DFT results

| formula | space group | case | measured | functional | wave-like tunneling fraction of κL at room temperature from the Boltzmann transport equation with a machine learning potential [%] | four-phonon scattering rate normalized to the total rate for heat-carrying phonons at room temperature (BTE with MLP force constants) [%] | phonon mean free path at which the normalized cumulative κL reaches 0.5 (BTE with an MLFF, T = 300 K) [nm] | phonon thermal conductivity along a at room temperature from the BTE with MLIP force constants [W m-1 K-1] | κ_lat along the b axis at room temperature from the phonon Boltzmann equation with a machine-learned potential [W m-1 K-1] | c-axis phonon thermal conductivity κph at room temperature (Boltzmann transport equation, MLFF) [W m-1 K-1] |
|---|---|---|---|---|---|---|---|---|---|---|
| defect chalcopyrite ZnGa2Te4 | I-4 | temperature: 300 | - | Boltzmann equation in PET-MAD, on a structure that the potential relaxed and DFT didn't | 0.68 | 7.5 | 100.1 | 5.77 | 5.77 | 6.82 |
| indium aluminum antimonide InAlSb₂ | P4̄m2, No. 115 | temperature: 300 | - | Boltzmann equation in PET-MAD, on a structure that the potential relaxed and DFT didn't | 0.24 | 20.7 | 294.6 | 14.40 | 14.40 | 12.44 |
| AgGaTe2 | I-42d | temperature: 300 | thermal conductivity = 1 W/(m K) (chalcopyrite, 300 K) | Boltzmann equation in PET-MAD, on a structure that the potential relaxed and DFT didn't | 3.44 | 22.5 | 97.0 | 2.38 | 2.38 | 2.29 |
| zinc telluride | F4̄3m, No. 216 | temperature: 300 | thermal conductivity = 18 W/(m K) (300 K), thermal conductivity = 0.18 W/(cm K), or 18 W/(m K) (300 K, lattice part) | Boltzmann equation in PET-MAD, on a structure that the potential relaxed and DFT didn't | 0.99 | 23.6 | 766.5 | 28.28 | 28.28 | 28.28 |